Computed values

crystal & symmetry & case & theory & remark & result & experiment \\
\hline
PdBi$_2$ & I4/mmm, no. 139 & - & LDA & - & density of states within about 0.2 eV of the Fermi energy 0.395 states/eV per atom; mean carrier speed at the Fermi energy 8.951 10⁵ m/s & - \\
TaTiMo2 & Cmm2 & - & r2SCAN & - & density of states within about 0.2 eV of the Fermi energy 1.032 states/eV per atom; mean carrier speed at the Fermi energy 3.809 10⁵ m/s & - \\
hcp Co & - & - & PBE & - & density of states within about 0.2 eV of the Fermi energy 0.869 states/eV per atom; spin polarisation near the Fermi level -66.11 %; maximum spin magnetic moment on a single atom 1.714 μB & ordered moment 1.71 μB (powder, for Co) \\
Cu$_5$Pt & C2/m, no. 12 & ε_[001] = +0.5%, uniaxial & WC & - & density of states within about 0.2 eV of the Fermi energy 0.310 states/eV per atom; elastic strain energy 0.161 meV atom⁻¹; uniaxial stress σ (positive in tension) 0.868 GPa & - \\
Ag$_2$KBN$_2$ & I4/mmm, no. 139 & - & RPBE & doubtful & density of states within about 0.2 eV of the Fermi energy 0.077 states/eV per atom & - \\
NiCo$_3$Fe$_4$ & Cmmm, no. 65 & -1% (001) biaxial strain & LDA & - & density of states within about 0.2 eV of the Fermi energy 0.949 states/eV per atom; spin polarisation near the Fermi level -60.10 %; maximum spin magnetic moment on a single atom 2.615 μB; elastic strain energy 2.834 meV atom⁻¹; mean in-plane normal stress in the tension-positive convention -4.077 GPa & - \\
VMgSrO$_4$ & I4mm, no. 107 & - & optB88-vdW & - & density of states within about 0.2 eV of the Fermi energy 0.330 states/eV per atom; spin polarisation near the Fermi level 83.97 %; maximum spin magnetic moment on a single atom 0.769 μB & - \\
NbZr$_3$C$_4$ & R$\bar{3}$m, no. 166 & +2% (0001) biaxial strain, out-of-plane dimension fixed & PBEsol & - & density of states within about 0.2 eV of the Fermi energy 0.278 states/eV per atom; elastic strain energy 17.91 meV atom⁻¹; mean in-plane normal stress in the tension-positive convention 11.40 GPa & - \\
TaNi3 & Pmmn & - & PBE & - & density of states within about 0.2 eV of the Fermi energy 0.610 states/eV per atom & - \\
Ti$_2$FeS$_4$ & C2/m, no. 12 & +3% (001) biaxial strain, out-of-plane dimension fixed & LDA & doubtful: the average over energy may be far from the value at the Fermi level itself, and can even change the other way & density of states within about 0.2 eV of the Fermi energy 0.591 states/eV per atom & - \\
Bi$_3$Ag$_4$Sb & P$\bar{6}$m2, no. 187 & - & r2SCAN & - & density of states within about 0.2 eV of the Fermi energy 0.429 states/eV per atom & - \\
NbTaSe$_3$Te & P3m1, no. 156 & - & r2SCAN+rVV10 & - & density of states within about 0.2 eV of the Fermi energy 0.872 states/eV per atom & - \\
Ga$_2$NSb & P3m1, no. 156 & - & RPBE & - & density of states within about 0.2 eV of the Fermi energy 0.345 states/eV per atom & - \\
BaSrRu2O6 & Amm2 & - & PBE & - & density of states within about 0.2 eV of the Fermi energy 0.616 states/eV per atom; spin polarisation near the Fermi level -8.83 %; maximum spin magnetic moment on a single atom 0.300 μB & - \\
WMoN2 & P63/mmc & +1.5% biaxial strain in the (0001) plane & PBEsol & - & density of states within about 0.2 eV of the Fermi energy 0.361 states/eV per atom; elastic strain energy 10.05 meV atom⁻¹; mean in-plane normal stress in the tension-positive convention 10.71 GPa & - \\
Cd$_3$Ta & Pm$\bar{3}$m, no. 221 & +1% (001) biaxial strain & PBE & - & density of states within about 0.2 eV of the Fermi energy 0.395 states/eV per atom; mean carrier speed at the Fermi energy 5.011 10⁵ m/s; elastic strain energy 1.185 meV atom⁻¹; mean in-plane normal stress in the tension-positive convention 1.168 GPa & - \\